Computed values

- MgCu2SiTe2S2 (space group Pmn21): HSE06 energy of formation -0.6 eV/atom
- MgSc2Sn (space group P4/mmm), neutral Sn vacancy, 32-atom cell: HSE12s density of states within about 0.4 eV of the Fermi level 0.859 states/eV per atom
- Y2Sc2CSb2 (space group I4/mmm), (100) surface, 11.1 Å film: HSEsol theoretical band gap 0.0 eV
- Pd2IrTe6 (space group P-31m), (10-10) surface, 12.3 Å slab: PBEsol work function 4.8 eV
- In2Sb2Se3Te3 (space group C2/m), sheet, N = 2 layers: rVV10 theoretical band gap 0.3 eV
- Ag3AsO4 (silver orthoarsenate) (space group P-43n): optB88-vdW density of states within about 0.4 eV of the Fermi level 0.311 states/eV per atom
- PbSn2Te3 (space group Immm), (010) surface, 12.7 Å film: HISS+SOC theoretical band gap 0.6 eV
- ZrHfS3Se (space group C2/m), sheet, N = 5 layers: MGGAC (remark: doubtful) ionization energy 6.8 eV
- Sn4AgAuNiCo (space group Cm): BEEF-vdW energy of formation -0.1 eV/atom
- MoO3 (space group P1), neutral O vacancy (site 9 of 12), 32-atom cell: HSE06 theoretical widest gap near the Fermi level 2.119 eV, theoretical gap between filled and empty levels 0.235 eV; vs experiment: undoped MoO3 (orthorhombic alpha-MoO3, Pnma): band gap = 3.2 eV
- GaIn5Se6 (space group P3m1): BEEF-vdW theoretical widest gap near the Fermi level 0.421 eV, theoretical gap between filled and empty levels 0.421 eV
- Y2O2BrI (space group P4mm): rVV10 (remark: doubtful) hole mass (harmonic mean over directions) 0.730 m_e
- ScAuSnS2Se (space group Cmcm), (010) surface, 7.0 Å film: r²SCAN+SOC theoretical smallest direct gap 2.083 eV
- Ga3RuSc (space group Pm-3m), substitutional Cd impurity at the Ga site (14-fold site), substituted fraction x = 1/18: LDA (remark: doubtful: it includes the strain energy of another functional's geometry) substitution energy 0.2 eV
- Al2BAs3 (space group I-4m2), neutral As-on-B antisite, 30-atom cell, from the pure elements: r2SCAN defect formation energy 0.1 eV
- IrRu4 (space group R-3m), (10-11) surface, 4.6 Å slab: HSE06 work function 5.1 eV